Computed values

Calculations on monoclinic Sr₂HfSnO₆ in C2/m with r²SCAN yield a lattice parameter along the a axis of 9.942 Å, a b-axis lattice constant of 5.755 Å, a c-axis lattice parameter of 5.780 Å and a lattice angle β of the conventional cell of 125.5 deg.
With PBE, we obtain for Se substituting for P (site 2 of 3) in Zn3PbSn2P6 in P-4m2 (1 in 12) a lattice parameter along the a axis of 4.115 Å, a c-axis lattice parameter of 17.18 Å, an average bond length at the dopant site (4 nearest neighbors) of 2.651 Å and a ΔV/V (per-atom volumes) of 2.449 %.
Experiment gives YTiGe (P4/nmm) a = 4.049, c = 7.63 Å (diffraction). Calculations on tetragonal YTiGe in P4/nmm with PBEsol yield a lattice parameter along the a axis of 4.011 Å, a c-axis lattice parameter of 7.584 Å, a ρ_calc of 5.699 g cm⁻³, a mean NN distance of 2.796 Å and a minimum interatomic distance of 2.727 Å.
In experiments on MoCo2B4 (Immm), a = 3.018, b = 3.079, c = 12.57 Å (diffraction, on the paper's own axes). Calculations on orthorhombic MoCo₂B₄ in Immm with PBE yield a lattice parameter along the a axis of 3.024 Å, a b-axis lattice constant of 3.068 Å, a c-axis lattice parameter of 12.45 Å, a ρ_calc of 7.394 g cm⁻³, a mean NN distance of 1.938 Å and a minimum interatomic distance of 1.789 Å.
Experimentally, CsGeI3 (R3m) has a = 8.358, c = 10.61 Å (293 K, diffraction). Calculations on CsGeI3 in R3m with r²SCAN yield a lattice parameter along the a axis of 8.457 Å and a c-axis lattice parameter of 10.95 Å.
With r²SCAN, we obtain for C substituting for N (C_{N}) (site 2 of 4) in monoclinic GaAl₃N₄ in Pm (substituted fraction x = 1/16) a lattice parameter along the a axis of 5.039 Å, a b-axis lattice constant of 3.143 Å, a c-axis lattice parameter of 5.433 Å, an average bond length at the dopant site (4 nearest neighbors) of 1.965 Å and a ΔV/V (per-atom volumes) of 1.022 %.
With PBEsol, we obtain for orthorhombic NbMoN₂ in Imm2 a lattice parameter along the a axis of 2.886 Å, a b-axis lattice constant of 11.43 Å and a c-axis lattice parameter of 4.943 Å.
With r²SCAN, we obtain for Cl substituting for S (Cl_{S}) in a sheet of TaS₂ (substituted fraction x = 1/24) a lattice parameter along the a axis of 3.404 Å, a geometric thickness (center to center of the outermost atoms) of 3.293 Å, an average bond length at the dopant site (3 nearest neighbors) of 2.734 Å and a relative change in area per atom of 1.087 %.
In experiments on Te (P3121), a = 4.46, c = 5.93 Å (A8) and the density is 6.24 g/cm³ (hexagonal-rhombohedral, metallic). With PBEsol, we obtain for trigonal Te in P3121 a lattice parameter along the a axis of 4.297 Å, a c-axis lattice parameter of 5.950 Å, a ρ_calc of 6.681 g cm⁻³, a mean NN distance of 2.904 Å and a minimum interatomic distance of 2.904 Å.
With PBEsol, we obtain for orthorhombic SnSi₅Ge₆ in Pmm2 a lattice parameter along the a axis of 3.987 Å, a b-axis lattice constant of 11.99 Å and a c-axis lattice parameter of 5.635 Å.
Calculations on Zn substituting for Sn in Mn2HgSn in Pmmm (1 in 8) with PBE yield a lattice parameter along the a axis of 3.080 Å, a b-axis lattice constant of 3.795 Å, a c-axis lattice parameter of 6.079 Å, an average bond length at the dopant site (12 nearest neighbors) of 2.867 Å and a ΔV/V (per-atom volumes) of -1.515 %.
With r²SCAN, we obtain for Mg substituting for Ga (Mg_{Ga}) in tetragonal In₂GaAlSb₄ in P4̄m2 (substituted fraction x = 1/4) a lattice parameter along the a axis of 4.500 Å, a c-axis lattice parameter of 12.82 Å, an average bond length at the dopant site (4 nearest neighbors) of 2.778 Å and a ΔV/V (per-atom volumes) of 1.101 %.
With PBEsol, we obtain for orthorhombic TaWGeSi₃ in Amm2 a lattice parameter along the a axis of 4.611 Å, a b-axis lattice constant of 4.612 Å, a c-axis lattice parameter of 8.061 Å, a ρ_calc of 10.11 g cm⁻³, a mean NN distance of 2.651 Å and a minimum interatomic distance of 2.642 Å.
With PBE, we obtain for tetragonal Na₂MnCoAs₂ in P4̄m2 (remark: doubtful) a lattice parameter along the a axis of 3.963 Å and a c-axis lattice parameter of 7.095 Å.
Calculations on Ge substituting for Si (site 1 of 2) in PtPdSi2 in P21/m (under -3% of biaxial strain in the (010) plane (on the ordered crystal's own axes), 12.5% Ge) with PBEsol yield a lattice parameter along the a axis of 5.376 Å, a b-axis lattice constant of 3.716 Å, a c-axis lattice parameter of 5.799 Å, an average bond length at the dopant site (8 nearest neighbors) of 2.629 Å and a ΔV/V (per-atom volumes) of 0.908 %.
Calculations on tetragonal VCr₂O₆ in P4₂/mnm with PBEsol yield a lattice parameter along the a axis of 4.457 Å and a c-axis lattice parameter of 8.563 Å.
With r2SCAN+rVV10, we obtain for O substituting for P in BP in R3m (1 in 25) a lattice parameter along the a axis of 3.175 Å, a c-axis lattice parameter of 11.14 Å, an average bond length at the dopant site (3 nearest neighbors) of 1.562 Å and a ΔV/V (per-atom volumes) of -2.769 %.
Calculations on Pd substituting for Ni (next to 8 Ni and 4 Pt) in FePt2Ni5 in P4/mmm (10% Pd) with PBEsol yield a lattice parameter along the a axis of 5.179 Å, a c-axis lattice parameter of 3.594 Å, an average bond length at the dopant site (12 nearest neighbors) of 2.613 Å and a ΔV/V (per-atom volumes) of 2.372 %.
Calculations on Sn substituting for Zr (Sn_{Zr}) (next to 3 C and 3 N) in trigonal Zr₃CN₂ in P3̄m1 (substituted fraction x = 1/12) with PBEsol yield a lattice parameter along the a axis of 3.254 Å, a c-axis lattice parameter of 8.004 Å, an average bond length at the dopant site (6 nearest neighbors) of 2.344 Å and a ΔV/V (per-atom volumes) of 0.732 %.
Calculations on Sn substituting for Bi (Sn_{Bi}) (site 3 of 3) in triclinic Bi₃Sb₃SeTe₈ in P1 (substituted fraction x = 1/6) with PBE+D3(BJ) yield a lattice parameter along the a axis of 4.274 Å, a b-axis lattice constant of 10.34 Å, a c-axis lattice parameter of 11.33 Å, an average bond length at the dopant site (6 nearest neighbors) of 3.123 Å and a ΔV/V (per-atom volumes) of -0.836 %.
Calculations on trigonal TiWN in P3m1 with PBEsol yield a lattice parameter along the a axis of 2.980 Å, a c-axis lattice parameter of 4.658 Å, a ρ_calc of 11.39 g cm⁻³, a mean NN distance of 2.075 Å and a minimum interatomic distance of 2.057 Å.
Calculations on Ge substituting for Sb (Ge_{Sb}) (next to 1 Al and 3 In) in monoclinic InGa₂Al₂Sb₅ in Cm (substituted fraction x = 1/15) with PBE yield a lattice parameter along the a axis of 7.680 Å, a b-axis lattice constant of 4.439 Å, a c-axis lattice parameter of 18.29 Å, an average bond length at the dopant site (4 nearest neighbors) of 2.585 Å and a ΔV/V (per-atom volumes) of -1.923 %.
Calculations on HfSnO4 in Cmmm with PBEsol yield a lattice parameter along the a axis of 6.787 Å, a b-axis lattice constant of 6.836 Å and a c-axis lattice parameter of 3.200 Å.
With PBEsol, we obtain for Cd substituting for Ag (Cd_{Ag}) in tetragonal AgCuIn₄ in I422 (substituted fraction x = 1/4) a lattice parameter along the a axis of 6.791 Å, a c-axis lattice parameter of 5.403 Å, an average bond length at the dopant site (10 nearest neighbors) of 2.900 Å and a ΔV/V (per-atom volumes) of 1.429 %.